SmTa26BC26 (P-3m1) by r²SCAN -> volume 11.3 Å³/atom
CdI2-type SiS2 (P-3m1) by HSE06+D3 -> volume 17.2 Å³/atom; vs experiment: SiS2 (I-42d): volume = 21.34 Å³/atom (diffraction)
Ti2GaAl (P4/mmm) by r²SCAN -> volume 15.7 Å³/atom
cubic FeV2O4 by r²SCAN -> volume 10.5 Å³/atom; vs experiment: volume = 10.79 Å³/atom (diffraction)
CsInBi (P4/nmm) by r2SCAN+rVV10 -> volume 41.9 Å³/atom
InAlTe2 (I4/mcm) by r²SCAN -> volume 31.3 Å³/atom
MoSeCl (F-43m) by r²SCAN -> volume 20.9 Å³/atom
Cs2MgS3 (Pbcm) by r2SCAN+rVV10 -> volume 31.7 Å³/atom